Compound	Symmetry	Case	Functional	Remark	Atomic volume [Å3/atom]	expt.
defect chalcopyrite zinc thiogallate	-	uniaxial strain ∥ [100]: -0.5%	PET-OMAD-S (machine-learned potential)	-	20	-
WGeSi	P4mm	-	GGA-PBEsol	-	14	-
Pd2Au	Cmcm	at 4 GPa	GGA-PBEsol	-	15	-
SbB5N6	P3m1	-	GGA-PBE	-	7	-
CoRu	Cm, monoclinic	uniaxial strain ∥ [001]: -3%	GGA-PBEsol	-	12	-
orthorhombic germanium monosulfide	-	-	vdW-DF-C09	-	20	volume = 20.48 Å³/atom (diffraction)
AlCuLi6	P-6m2, hexagonal	-	optB88-vdW	-	16	-
SnMoO5	Pm	-	GGA-PBEsol	-	13	-
Cd2SeTe	Cm	-2% biaxial strain in the (001) plane	GGA-PBEsol	-	30	-
PbHgSe2	P4/mmm, tetragonal	-	PET-MAD-S 1.6 (machine-learned potential)	-	27	-
TiGe3C4	P3m1, trigonal	-	DFT-LDA	-	12	-
Al2LuLaO6	R32, rhombohedral	+2.4% (0001) biaxial strain	GGA-PBEsol	-	11	-
Zr2GeSn	P3m1, trigonal	-	PET-MAD-S 1.6 (machine-learned potential)	-	24	-
Au3Zn	Pm-3m	-	GGA-PBE	-	17	Au3Zn (Cmce): volume = 16.26 Å³/atom (diffraction)
MgTe	F-43m	-	CHGNet 0.3.0 (machine-learned potential)	-	34	MgTe (P63mc): volume = 32.42 Å³/atom (diffraction)
WC-type niobium nitride	P-6m2, hexagonal	uniaxial strain ∥ [0001]: +1%	DFT-LDA	-	11	unstrained NbN (P-6m2): volume = 10.44 Å³/atom (diffraction)
Ca2ZrSnO6	P4/mmm	-	GGA-PBE	-	14	-
PbO	Pmn21	+0.8% biaxial strain in the (010) plane	DFT-LDA	doubtful	18	unstrained PbO (P4/nmm): volume = 19.84 Å³/atom (diffraction)
zinc blende gallium antimonide	-	+4.5% (001) biaxial strain	PW91	-	31	-
AlGaIn2N4	Pm, monoclinic	-	DFT-LDA	-	13	-
ScInY2O6	R3	-	GGA-PBEsol	-	13	-
HfAl2SrO6	R32, rhombohedral	-	GGA-PBE	-	10	-
hexagonal NiMnGe	P63/mmc, hexagonal	uniaxial strain ∥ [1-100]: +3%	RPBE	-	13	-
4H-Ge	P63/mmc	+1% biaxial strain in the (0001) plane	GGA-PBEsol	-	23	unstrained Ge (Fd-3m): volume = 22.64 Å³/atom (298 K, diffraction)